DFT results

With PBEsol, we obtain for LaZnSn in Ima2 (uniaxial strain ∥ [010]: +1.6%, transverse dimensions constant) a mean nearest-neighbor separation of 2.834 Å, a min. Zn–1NN distance of 2.554 Å and a longest center-to-vertex distance in the Zn coordination polyhedron of 2.729 Å. With PBE, we obtain for RuCo5Cu in P-6m2 an enthalpy of formation of 0.11 eV/atom. Calculations on SrZn2P2 in P-3m1 (applied [11-20]–[0001] shear of +1.5%) with HSE06@PBE yield a calculated minimum direct band gap of 1.768 eV. As measured, unstrained SrZn2P2 (P-3m1) has a smallest direct gap of 1.89 eV (powder, diffuse reflectance). Calculations on FePd in P63/mmc (under biaxial strain of +1% in the (0001) plane) with PBEsol yield a DOS near EF (about ±0.2 eV) of 0.798 states/eV per atom, an average electron speed at the Fermi level of 3.618 10⁵ m/s, a spin polarization around the Fermi energy of -63.80 %, a max. atomic spin moment ms of 2.872 μB and an average of the two in-plane principal stresses (tension taken as positive) of 3.501 GPa. As measured, unstrained FePd (CuAuI type, P4/mmm) has an ordered moment of 2.85 μB (for Fe). With PET-MAD-S 1.6+D3(BJ) (machine-learned potential), we obtain for cubic BaZrO3 in Pm-3m (remark: without LO-TO splitting) a highest-frequency Γ mode without LO–TO splitting of 494 cm^-1. When it is measured, the highest zone-centre phonon is 520 cm⁻¹ (cubic perovskite, ceramic, IR spectroscopy). With PBE, we obtain for TiPdAgIn in F-43m a DOS near EF (about ±0.2 eV) of 0.602 states/eV per atom and an average electron speed at the Fermi level of 3.124 10⁵ m/s. With PBE, we obtain for CoSi in F-43m an average volume per atom of 16.4 Å^3/atom. Calculations on PbSi2C2Sn in Imm2 with MACE-MPA-0 (machine-learned potential) yield an average volume per atom of 18.3 Å^3/atom.